Task: estimate the r²SCAN result for Zr3Ga7 (C2/m).
Answer: V/N 17.5 Å³ per atom

Q: What does r2SCAN+rVV10 give for K3Na3ScCl8 (R-3m)?
A: The V/N is 26.8 Å³ per atom.

Q: What does r²SCAN give for BaNiAuGa2 (P4/nmm)?
A: The V/N is 21.1 Å³ per atom.

Experimentally, NdMnO3 (Pnma) has a volume of 11.90 Å³/atom (diffraction).
Q: What does r2SCAN+U give for orthorhombic neodymium manganite?
A: The V/N is 12.1 Å³ per atom.

Task: estimate the r²SCAN result for Eu4Ir8As7 (P21/m).
Answer: V/N 19.0 Å³ per atom

Q: What does r²SCAN give for Sc5Co2Sn (I4/mcm)?
A: The V/N is 20.5 Å³ per atom.

Q: What does r²SCAN give for Ag5S2F (Cm)?
A: The V/N is 17.8 Å³ per atom.

Q: What does r2SCAN+U give for BaCu2RhF8 (C2/m)?
A: The V/N is 14.3 Å³ per atom.